We ran r2SCAN+rVV10 on a (201)-oriented surface of CrO₃ [Pnma] (spin-paired calculation) and found that its surface energy is 0.23 J/m2.
We ran r2SCAN+U+rVV10 on MoOF2 [Cmcm] (temperature: 300) and found that its share of the heat-carrying phonons' scattering that is by four-phonon collisions at 300 K by the Boltzmann equation in r2SCAN+U is 18.5 % and its free path beyond which half of the heat is carried at 300 K by the Boltzmann equation in r2SCAN+U is 8.6 nm.
We ran r2SCAN on SiC [P3̄m1] and found that its volume is 10.6 Å³/atom. Experimentally, SiC (R3m) has a volume of 10.33 Å³/atom (diffraction).
When Zr2CN [Fd-3m] is calculated with r2SCAN, the volume is 12.6 Å³/atom.
We ran r2SCAN+rVV10 on RbTlSe [R3m] and found that its density is 5.64 g/cm³, its energy above competing phases is 37 meV/atom and its cohesive energy is 2.81 eV/atom.
When MgMo₂N₂S₂ [P3̄m1] is calculated with HSE06, the computed least direct gap is 2.52 eV, the computed band gap with spin-orbit coupling is 1.40 eV, the density is 5.21 g/cm³ and the energy above competing phases is 63 meV/atom.
We ran r2SCAN on a (101̄4)-oriented surface of Li₃Ag₂F₄ [R3̄m] and found that its surface energy is 0.66 J/m2.
We ran r2SCAN on In₃S₄ [R3̄m] and found that its computed band gap is 0.00 eV.
When Be₂B₂O₅ [Cc] (temperature: 300) is calculated with Boltzmann equation in PET-MAD, on a structure that the potential relaxed and DFT didn't, the share of the lattice thermal conductivity that is tunnelling between modes at 300 K by the Boltzmann equation in a learned potential is 0.67 %, the share of the heat-carrying phonons' scattering that is by four-phonon collisions at 300 K by the Boltzmann equation in a learned potential is 1.5 %, the free path beyond which half of the heat is carried at 300 K by the Boltzmann equation in a learned potential is 110.2 nm, the lattice thermal conductivity along a at 300 K by the Boltzmann equation in a learned potential is 79.42 W/(m K), the lattice thermal conductivity along b at 300 K by the Boltzmann equation in a learned potential is 70.94 W/(m K) and the lattice thermal conductivity along c at 300 K by the Boltzmann equation in a learned potential is 85.58 W/(m K).
When CaThNb₂O₈ [C2] is calculated with r2SCAN, the shear modulus is 53 GPa and the Young's modulus is 139 GPa.
When KBa₇Fe₂Ti₃Nb₃O₂₄ [P3m1] is calculated with r2SCAN+U, the computed band gap is 2.24 eV.
We ran HSE06 on realgar (As₄S₄) [P2₁/c] and found that its computed least direct gap is 2.55 eV.
When a (511̄)-oriented surface of Pd₈Pt₂Ga [C2/m] is calculated with r2SCAN, the surface energy is 1.52 J/m2.
We ran r2SCAN on CaYB₃O₇ [Cmm2] and found that its formation energy is -3.09 eV/atom.
When LiSr₂As [R3m] is calculated with r2SCAN+rVV10, the formation energy is -0.87 eV/atom.
When CaPb₃S₄ [Pm3̄m] is calculated with r2SCAN, the density is 6.34 g/cm³, the energy above competing phases is 14 meV/atom and the cohesive energy is 3.89 eV/atom.